Experimentally, Cd0.5Zn0.5S0.5Se0.5 (wurtzite, P63mc) has a band gap of 2.43 eV (film, 300 K, optical transmission). According to r2SCAN, CdZnSSe (space group P3m1) has a calculated band-gap energy of 1.15 eV. At the PBEsol level, Al3InN4 (space group R-3m) (at 20 GPa) shows a volume of 8.7 Å3/atom.